Simulation summary

Q: What does PET-OMat-S (machine-learned potential) give for MoNbCN in P4/mmm?
A: The atomic volume is 10.7 Å³ per atom.

Q: What does PET-MAD-S 1.6+D3(BJ) (machine-learned potential) give for ordered Al0.5Sc0.5N in C2/m, monoclinic?
A: The atomic volume is 9.7 Å³ per atom.

Task: estimate the PET-OMat-S (machine-learned potential) result for CdSbAlS4 in I-4, tetragonal (4.5 GPa).
Answer: atomic volume 23.1 Å³ per atom

Task: estimate the DFT (LDA) result for ordered Ta0.5Nb0.5N in P4/mmm, tetragonal.
Answer: atomic volume 10.3 Å³ per atom

Q: What does DFT (LDA) give for berndtite (SnS2) in P-3m1, trigonal (6 GPa)?
A: The atomic volume is 19.5 Å³ per atom.

Task: estimate the DFT (PBEsol) result for RbCsGe2Br6 in Pm, monoclinic.
Answer: atomic volume 35.5 Å³ per atom

Q: What does CHGNet 0.3.0+D3(BJ) (machine-learned potential) give for cubic perovskite ZrBaO3?
A: The atomic volume is 15.2 Å³ per atom.
Experimentally, it has a volume of 14.73 Å³/atom (diffraction).

Q: What does DFT (PBEsol) give for cristobalite-like BPO4?
A: The atomic volume is 10.7 Å³ per atom.
In the lab, it shows a volume of 10.38 Å³/atom (diffraction).

Q: What does SevenNet-l3i5 (machine-learned potential) give for Ti6VSiC4 in P-6m2?
A: The atomic volume is 12.3 Å³ per atom.

Q: What does CHGNet 0.3.0 (machine-learned potential) give for face-centered cubic Ru?
A: The atomic volume is 14.0 Å³ per atom.
Experimentally, Ru (P63/mmc) has a volume of 13.55 Å³/atom (diffraction).

Q: What does PBE+D3(BJ) give for MoSeTe in P3m1, trigonal?
A: The atomic volume is 21.9 Å³ per atom.

Task: estimate the revPBE result for SnAlLu in Imma, orthorhombic.
Answer: atomic volume 23.2 Å³ per atom